Computed values

Within DFT-r2SCAN, a Sc-for-Ga substitution (Sc(Ga)) in hexagonal InGaO3 (No. 194) (1 out of 6) is found to have a unit-cell parameter a of 3.337 Å, a c lattice constant of 12.14 Å, an average distance from the dopant site to its 5 nearest neighbors of 2.036 Å and an atomic volume change ΔΩ/Ω_0 of 1.813 %.
A Mn-for-Ti substitution (Mn(Ti)) in MoSi2-type Ti2Pd (No. 139) (1 out of 18) was studied in DFT-r2SCAN, where its unit-cell parameter a equals 3.100 Å, its c lattice constant equals 9.910 Å, its average distance from the dopant site to its 14 nearest neighbors equals 2.936 Å and its atomic volume change ΔΩ/Ω_0 equals -0.319 %.
orthorhombic Rb2AgBr3Cl (No. 38) was studied in DFT-r2SCAN, where its unit-cell parameter a equals 4.436 Å, its lattice parameter b equals 10.54 Å and its c lattice constant equals 10.98 Å.
tetragonal NbSi4C5 (No. 119) was studied in DFT-r2SCAN, where its unit-cell parameter a equals 3.124 Å and its c lattice constant equals 22.81 Å.
Zr substituting for Lu in LuH3 (P-3c1) (1 in 6) was studied in DFT-r2SCAN, where its unit-cell parameter a equals 6.055 Å, its c lattice constant equals 6.297 Å, its average distance from the dopant site to its 11 nearest neighbors equals 2.122 Å and its atomic volume change ΔΩ/Ω_0 equals -2.817 %.
A Mn-for-Fe substitution (Mn(Fe)) (next to 1 Co, 10 Fe and 3 Pd) in rhombohedral Fe6CoPd (No. 166) (1 out of 24) was studied in DFT-PBEsol, where its unit-cell parameter a equals 4.047 Å, its c lattice constant equals 19.90 Å, its average distance from the dopant site to its 14 nearest neighbors equals 2.678 Å and its atomic volume change ΔΩ/Ω_0 equals 0.268 %.
Within DFT-PBEsol, a Ta-for-U substitution (Ta(U)) in hexagonal UCuSb (No. 194) (1 out of 12) is found to have a unit-cell parameter a of 4.860 Å, a c lattice constant of 5.531 Å, an average distance from the dopant site to its 14 nearest neighbors of 3.010 Å and an atomic volume change ΔΩ/Ω_0 of -1.555 %.
Mn substituting for Al in Pd2Al (Pnma) (1 in 8) was studied in DFT-PBEsol, where its unit-cell parameter a equals 5.370 Å, its lattice parameter b equals 4.065 Å, its c lattice constant equals 7.781 Å, its average distance from the dopant site to its 10 nearest neighbors equals 2.667 Å and its atomic volume change ΔΩ/Ω_0 equals 0.174 %.
Within DFT-r2SCAN, CrB (Cmcm) is found to have a unit-cell parameter a of 2.906 Å, a lattice parameter b of 7.803 Å, a c lattice constant of 2.902 Å, a calculated density of 6.339 g/cm3, an average nearest-neighbor distance ⟨d_NN⟩ of 1.959 Å and a mean separation ⟨d⟩ between chromium and its 7 closest neighbors of 2.177 Å. In experiments on it, a = 2.967, b = 7.868, c = 2.931 Å (Guinier-Hägg X-ray diffraction, on the paper's own axes) and the density is 6.1 g/cm³ (δ, orthorhombic).
Within DFT-PBEsol, rhombohedral MnRuFeAl (No. 160) is found to have a unit-cell parameter a of 4.079 Å and a c lattice constant of 9.967 Å.
A Re-for-Mo substitution (Re(Mo)) in cubic TaMoNiAl (No. 216) (doped with 25% rhenium) was studied in DFT-r2SCAN, where its unit-cell parameter a equals 6.157 Å, its average distance from the dopant site to its 8 nearest neighbors equals 2.658 Å and its atomic volume change ΔΩ/Ω_0 equals -0.429 %.
Zr substituting for Bi in tetragonal zircon BiVO4 (I41/amd) (1 in 6) was studied in DFT-PBEsol, where its unit-cell parameter a equals 7.210 Å, its c lattice constant equals 6.368 Å, its average distance from the dopant site to its 8 nearest neighbors equals 2.256 Å and its atomic volume change ΔΩ/Ω_0 equals -3.116 %.
Co substituting for Ni in Ba3CaNi (R-3m) (1 in 7) was studied in DFT-PBEsol, where its unit-cell parameter a equals 8.528 Å, its c lattice constant equals 10.42 Å, its average distance from the dopant site to its 6 nearest neighbors equals 2.958 Å and its atomic volume change ΔΩ/Ω_0 equals -0.890 %.
Ni substituting for Co (site 1 of 2) in C14 NbCo2 (P63/mmc) (1 in 24) was studied in DFT-r2SCAN, where its unit-cell parameter a equals 4.780 Å, its c lattice constant equals 7.931 Å, its average distance from the dopant site to its 6 nearest neighbors equals 2.435 Å and its atomic volume change ΔΩ/Ω_0 equals -0.099 %.
monoclinic TiSnTaS6 (No. 8) was studied in r2SCAN+D3(BJ), where its unit-cell parameter a equals 13.16 Å, its lattice parameter b equals 3.479 Å, its c lattice constant equals 8.466 Å, its calculated density equals 4.792 g/cm3, its average nearest-neighbor distance ⟨d_NN⟩ equals 2.451 Å and its β (conventional cell) equals 105.1 degrees.
A Sb-for-Bi substitution (Sb(Bi)) (3-fold site) in triclinic Bi2Te2S (No. 2) (1 out of 12) was studied in DFT-PBEsol, where its unit-cell parameter a equals 4.303 Å, its lattice parameter b equals 6.237 Å, its c lattice constant equals 12.00 Å, its average distance from the dopant site to its 3 nearest neighbors equals 2.564 Å and its atomic volume change ΔΩ/Ω_0 equals -0.293 %.
Within DFT-HSE06, orthorhombic AgGaS2 is found to have a unit-cell parameter a of 6.674 Å, a lattice parameter b of 8.075 Å and a c lattice constant of 6.488 Å. When AgGaS2 (Pna21) is measured, a = 6.577, b = 8.066, c = 6.451 Å (nanostructure, powder XRD, on the paper's own axes).
Within DFT-r2SCAN, Al substituting for Zn (site 1 of 3) in Mg2Zn5O7 (C2/m) (1 in 15) is found to have a unit-cell parameter a of 10.00 Å, a lattice parameter b of 3.018 Å, a c lattice constant of 8.998 Å, an average distance from the dopant site to its 6 nearest neighbors of 1.965 Å and an atomic volume change ΔΩ/Ω_0 of 0.583 %.
A N-for-P substitution (N(P)) (site 1 of 2) in trigonal Ga6P5As (No. 157) (1 out of 15) was studied in DFT-r2SCAN, where its unit-cell parameter a equals 6.635 Å, its c lattice constant equals 6.311 Å, its average distance from the dopant site to its 4 nearest neighbors equals 2.058 Å and its atomic volume change ΔΩ/Ω_0 equals -2.885 %.
rhombohedral LaY2Ni9 (No. 166) was studied in DFT-r2SCAN, where its unit-cell parameter a equals 4.973 Å, its c lattice constant equals 24.25 Å, its calculated density equals 8.104 g/cm3, its average nearest-neighbor distance ⟨d_NN⟩ equals 2.561 Å and its mean separation ⟨d⟩ between nickel and its 6 closest neighbors equals 2.480 Å. In experiments on LaY2Ni9 (R-3m), a = 5.034, c = 24.507 Å (X-ray diffraction).
Within DFT-r2SCAN, a Mn-for-Ti substitution (Mn(Ti)) in trigonal TiSi2 (No. 153) (1 out of 9) is found to have a unit-cell parameter a of 4.664 Å, a c lattice constant of 6.505 Å, an average distance from the dopant site to its 10 nearest neighbors of 2.598 Å and an atomic volume change ΔΩ/Ω_0 of -2.465 %.
Within DFT-r2SCAN, Bi substituting for Y (next to 6 Se) in Y4Se3S (Pm-3m) (1 in 16) is found to have a unit-cell parameter a of 5.765 Å, an average distance from the dopant site to its 6 nearest neighbors of 3.101 Å and an atomic volume change ΔΩ/Ω_0 of 3.172 %.
A Bi-for-W substitution (Bi(W)) in tetragonal Nb3WMo4 (No. 123) (1 out of 4) was studied in DFT-r2SCAN, where its unit-cell parameter a equals 3.225 Å, its c lattice constant equals 12.84 Å, its average distance from the dopant site to its 8 nearest neighbors equals 2.837 Å and its atomic volume change ΔΩ/Ω_0 equals 1.457 %.
Si substituting for P in In4N2PAs (P3m1) (1 in 4) was studied in DFT-r2SCAN, where its unit-cell parameter a equals 3.864 Å, its c lattice constant equals 12.90 Å, its average distance from the dopant site to its 4 nearest neighbors equals 2.494 Å and its atomic volume change ΔΩ/Ω_0 equals 0.033 %.
Within DFT-PBEsol, an I-for-Te substitution (I(Te)) (site 2 of 3) in monoclinic Mg2ZnTe3 (No. 9) (doped with 16.7% iodine) is found to have a unit-cell parameter a of 7.722 Å, a lattice parameter b of 13.45 Å, a c lattice constant of 7.891 Å, an average distance from the dopant site to its 4 nearest neighbors of 3.174 Å and an atomic volume change ΔΩ/Ω_0 of 1.719 %.
A Cr-for-Ti substitution (Cr(Ti)) in cubic TiRh3 (No. 221) (1 out of 8) was studied in DFT-r2SCAN, where its unit-cell parameter a equals 3.815 Å, its average distance from the dopant site to its 12 nearest neighbors equals 2.658 Å and its atomic volume change ΔΩ/Ω_0 equals -0.758 %.
Within DFT-HSE06, Sn substituting for Pb (site 4 of 4) in Pb8S7Se (Cmmm) (12.5% Sn) is found to have a unit-cell parameter a of 8.455 Å, a lattice parameter b of 23.91 Å, a c lattice constant of 4.226 Å, an average distance from the dopant site to its 6 nearest neighbors of 2.949 Å and an atomic volume change ΔΩ/Ω_0 of -0.859 %.
N substituting for O in Cs4RbCuO2Se (P4/mmm) (1 in 8) was studied in DFT-r2SCAN, where its unit-cell parameter a equals 5.905 Å, its c lattice constant equals 9.144 Å, its mean distance between the dopant and the closest atom equals 1.734 Å and its atomic volume change ΔΩ/Ω_0 equals 0.742 %.
ZnGeS3 (R-3) was studied in HSE06+D3, where its unit-cell parameter a equals 6.087 Å, its c lattice constant equals 17.93 Å, its calculated density equals 4.055 g/cm3, its average nearest-neighbor distance ⟨d_NN⟩ equals 2.293 Å and its mean separation ⟨d⟩ between germanium and its 6 closest neighbors equals 2.390 Å.
Within DFT-r2SCAN, cubic Co3Al3Si4 (No. 229) is found to have a unit-cell parameter a of 8.037 Å.
Within DFT-r2SCAN, tetragonal BaMgCu (No. 129) is found to have a unit-cell parameter a of 4.359 Å, a c lattice constant of 9.587 Å, a calculated density of 4.105 g/cm3, an average nearest-neighbor distance ⟨d_NN⟩ of 2.951 Å and a smallest interatomic separation of 2.732 Å.
A Sr-for-La substitution (Sr(La)) in monoclinic La2C2N4O (No. 15) (1 out of 8) was studied in DFT-r2SCAN, where its unit-cell parameter a equals 13.53 Å, its lattice parameter b equals 6.280 Å, its c lattice constant equals 6.132 Å, its average distance from the dopant site to its 8 nearest neighbors equals 2.719 Å and its atomic volume change ΔΩ/Ω_0 equals 0.715 %.